DFT results

With DFT-r2SCAN, we obtain for tau-manganese aluminum (P4/mmm, #123) (remark: doubtful: the k-mesh, or the interpolation on it, may be too coarse) an a-axis lattice constant of 2.729 Å and a lattice parameter c of 3.578 Å. Experiment gives it a = 2.77, c = 3.54 Å (τ, tetragonally distorted CsCl type).
With DFT-r2SCAN, we obtain for HfFe4Ge6 (I-42m, #121) an a-axis lattice constant of 6.071 Å, a lattice parameter c of 8.653 Å, a theoretical density of 8.723 g/cm³, a mean nearest-neighbour (NN) spacing of 2.333 Å and a minimum nearest-neighbour distance of 2.262 Å.
With DFT-PBEsol, we obtain for FeCo3Ni3 (R3m, #160) an a-axis lattice constant of 2.448 Å, a lattice parameter c of 42.44 Å, a theoretical density of 9.242 g/cm³, a mean nearest-neighbour (NN) spacing of 2.448 Å and a minimum nearest-neighbour distance of 2.448 Å.
With DFT-HSE06, we obtain for a Be_{Cd} center in wurtzite cadmium selenide (5.56% Be doping) an a-axis lattice constant of 4.305 Å, a lattice parameter c of 7.030 Å, an average bond length at the dopant site (4 nearest neighbors) of 2.304 Å and a volume change per atom of -2.838 %.
With DFT-r2SCAN, we obtain for a Sn_{Pb} center in LiZrRhPb (F-43m, #216) (substitution level 1/8) an a-axis lattice constant of 6.514 Å, an average bond length at the dopant site (8 nearest neighbors) of 2.791 Å and a volume change per atom of -0.464 %.
With DFT-PBEsol, we obtain for Zn substituting for Co (site 1 of 4) in Fe3Co7 (P-6m2) (14.3% Zn) an a-axis lattice constant of 2.467 Å, a lattice parameter c of 20.29 Å, an average bond length at the dopant site (12 nearest neighbors) of 2.523 Å and a volume change per atom of 4.787 %.
With DFT-r2SCAN, we obtain for a Mn_{Ti} center (next to 6 Ge) in Ti3SiGe2 (P63/mmc, #194) (substitution level 1/18) an a-axis lattice constant of 3.571 Å, a lattice parameter c of 18.63 Å, an average bond length at the dopant site (6 nearest neighbors) of 2.531 Å and a volume change per atom of -0.280 %.
With DFT-HSE06, we obtain for ScMnO3 (P21/c, #14) (remark: not the ground state) an a-axis lattice constant of 5.063 Å, a b-axis lattice constant of 5.335 Å and a lattice parameter c of 8.998 Å. In experiments on it, a = 5.053 Å (293 K, on the paper's own axes).
Calculations on an Y_{Sr} center in BaSr2Ca3 (P4/mmm, #123) (substitution level 1/8) with DFT-r2SCAN yield an a-axis lattice constant of 4.676 Å, a lattice parameter c of 13.68 Å, an average bond length at the dopant site (14 nearest neighbors) of 4.123 Å and a volume change per atom of -2.765 %.
With DFT-r2SCAN, we obtain for Y4RuCu3 (P4/mmm, #123) an a-axis lattice constant of 3.437 Å, a lattice parameter c of 13.86 Å, a theoretical density of 6.563 g/cm³, a mean nearest-neighbour (NN) spacing of 2.966 Å and a minimum nearest-neighbour distance of 2.942 Å.
With DFT-r2SCAN, we obtain for W16Ge4GaSi27 (I4mm, #107) an a-axis lattice constant of 9.123 Å and a lattice parameter c of 15.76 Å.
Calculations on a Bi_{Y} center (next to 5 P and 1 Se) in Y4P3Se (I4/mmm, #139) (substitution level 1/16) with DFT-r2SCAN yield an a-axis lattice constant of 5.707 Å, a lattice parameter c of 11.44 Å, an average bond length at the dopant site (6 nearest neighbors) of 2.892 Å and a volume change per atom of 0.769 %.